crystal  symmetry  system  method  result  experimental value
ZrIn2  -  (001) film, about 14 Å thick, with Sn for the outermost In  LDA  mean density of states in a window of roughly ±0.2 eV centred on E_F 0.502 states/eV per atom  -
La6Ge2Te3S  P-1  -  r²SCAN  cell length a 4.452 Å; lattice constant b 9.036 Å; cell parameter along the c axis 10.09 Å  -
hexagonal niobium indium gallium carbide (Nb4InGaC2)  P-6m2  neutral C vacancy (V_C), 32-atom simulation cell  r²SCAN  average nearest-neighbor outward relaxation at the defect site -0.024 Å; greatest distance moved by any host atom 0.048 Å  -
BaBi2O6  P-31m  (11-20) surface, 5.6 Å film  N12-SX  calculated band gap E_g 2.97 eV  bulk BaBi2O6 (P-31m): band gap 2.6 eV (powder, 295 K, diffuse reflectance)